Computed values

When YScInN3 (P3m1) is calculated with SevenNet-l3i5 (machine-learned potential), the elastic stiffness constant C<sub>44</sub> is 78.31 GPa, the ν<sub>VRH</sub> is 0.289, the longitudinal acoustic velocity (polycrystalline average) is 6.978 km s⁻¹, the polycrystalline transverse sound velocity is 3.804 km s⁻¹ and the θ<sub>D</sub>^el is 535.2 K. When Mo (Im-3m) is measured, the C44 is 109 GPa (bcc, single crystal), the Poisson's ratio is 0.3 (bcc, 298 K), the longitudinal speed of sound is 6250 m/s (bcc), the transverse speed of sound is 3350 m/s (298 K) and the Debye temperature is 460 K (calorimetric, low-temperature specific heat). When body-centered cubic Mo is calculated with PBEsol, the elastic stiffness constant C<sub>44</sub> is 107.2 GPa, the ν<sub>VRH</sub> is 0.304, the longitudinal acoustic velocity (polycrystalline average) is 6.541 km s⁻¹, the polycrystalline transverse sound velocity is 3.469 km s⁻¹ and the θ<sub>D</sub>^el is 464.7 K. When Sn<sub>3</sub>Zr<sub>3</sub>N<sub>8</sub> (R-3m) is calculated with PET-OMat-S (machine-learned potential), the elastic stiffness constant C<sub>44</sub> is 75.73 GPa, the ν<sub>VRH</sub> is 0.290, the longitudinal acoustic velocity (polycrystalline average) is 6.666 km s⁻¹, the polycrystalline transverse sound velocity is 3.623 km s⁻¹ and the θ<sub>D</sub>^el is 501.8 K. When Pt<sub>4</sub>Co<sub>2</sub>Fe (R-3m) is calculated with EAM (force field), the elastic stiffness constant C<sub>44</sub> is 58.24 GPa.